Computed values

| crystal | symmetry | system | functional | remark | result | lab value |
|---|---|---|---|---|---|---|
| triclinic ordered Ba3Sr1.5Ca0.5Ge2N6(100) surface | P1, no. 1 | - | r2SCAN | - | γ_surf 0.8 J m⁻² | - |
| monoclinic germanium oxide | C2/m, no. 12 | temperature: 300 | Boltzmann equation in PET-MAD, on a structure that the potential relaxed and DFT didn't | - | mean lattice thermal conductivity κ_L at 300 K (BTE, machine learning potential) 31.26 W/(m·K); κ_L along the highest-κ_L direction (BTE, MLIP, 300 K) 45.90 W/(m·K); smallest eigenvalue of κ_lat (ML potential, phonon BTE, T = 300 K) 23.24 W/(m·K); ratio of largest to smallest principal lattice thermal conductivity at 300 K from the phonon Boltzmann equation with a machine-learnt potential 1.97; average isotopically pure lattice thermal conductivity at 300 K (BTE, machine-learning potential) 32.54 W/(m·K); MLIP-BTE average phonon linewidth normalized by frequency at 300 K 0.92 % | GeO2 (P42/mnm): thermal conductivity 52.9 W/(m K) (film, 1100 nm, along c, 300 K, time-domain thermoreflectance) |
| cubic nickel monoxide | Fm-3m, no. 225 | temperature: 300 | Boltzmann equation in the hybrid HSE06 | without scattering by spins | orientation-averaged phonon thermal conductivity at 300 K calculated with the HSE06 hybrid functional 40.0 W/(m·K); smallest principal value of the HSE06 BTE lattice thermal conductivity tensor at 300 K 40.03 W/(m·K); ratio of maximum to minimum directional lattice thermal conductivity at 300 K from the Boltzmann transport equation with HSE06 1.00 | thermal conductivity 0.4 W/(cm K), or 40 W/(m K) (273 K) |
| BaWO3F2 | Pmn21 | - | HSE06 | - | calculated minimum direct band gap 5.53 eV; calculated E_g (with SOC) 5.40 eV; density 5.71 g/cm3; energy relative to competing phases 16 meV atom⁻¹ | - |
| monoclinic BaPbV2O7 | Pc, no. 7 | - | r2SCAN+rVV10 | - | modulus of elasticity in shear 22 GPa; elastic modulus (E) 57 GPa | - |
| tetragonal ordered Hf0.5Zr0.5Al3 | I4/mmm, no. 139 | spin-orbit: if heavy | the bands' velocities (r2SCAN, with PBEsol's spin-orbit correction) | - | unscreened plasma frequency (r2SCAN, spin-orbit corrected where applicable) 3.76 eV | - |
| orthorhombic barium uranate(IV) | Pnma, no. 62 | temperature: 600 | Boltzmann equation in PET-OMat, on a structure that the potential relaxed and DFT didn't | - | MLIP-BTE average phonon linewidth normalized by frequency at 600 K 12.20 % | - |
| rhombohedral dysprosium cobaltite | R-3c, no. 167 | - | r2SCAN | 4f levels left out | calculated energy band gap 1.0 eV | - |
| rhombohedral molybdic oxide | R-3, no. 148 | - | r2SCAN | - | density 4.42 g/cm3; energy relative to competing phases 6 meV atom⁻¹; cohesive energy E_c 5.60 eV/atom | MoO3 (Pnma): density 4.696 g/cm³ (299 K); MoO3 (rhombic, Pnma): cohesive energy 5.5367 eV per atom (0 K) |
| orthorhombic Tl2SnTeS2(001) surface | Pnma, no. 62 | - | r2SCAN+rVV10 | - | valence band maximum below the vacuum level 4.9 eV | - |
| triclinic AgAuInGaTe3Se | P1, no. 1 | - | r2SCAN | - | average volume per atom 31 Å^3/atom | - |
| RbBaSnNbO6 | P4/nmm | - | r2SCAN | - | ε_∞ (r2SCAN) 4.58 | - |
| tetragonal CoCu2Ga2 | I4/mmm, no. 139 | - | r2SCAN | - | K_0 157 GPa | - |
| monoclinic zirconium monoxide | C2/m, no. 12 | - | r2SCAN | - | total magnetic moment per atom 0.0 μB/atom | - |
| CsAg3S2 | P-3m1 | - | r2SCAN | - | K_0 13 GPa | - |
| tetragonal Bi2PoO2 | I4/mmm, no. 139 | - | r2SCAN | - | total magnetic moment per atom 0.0 μB/atom | - |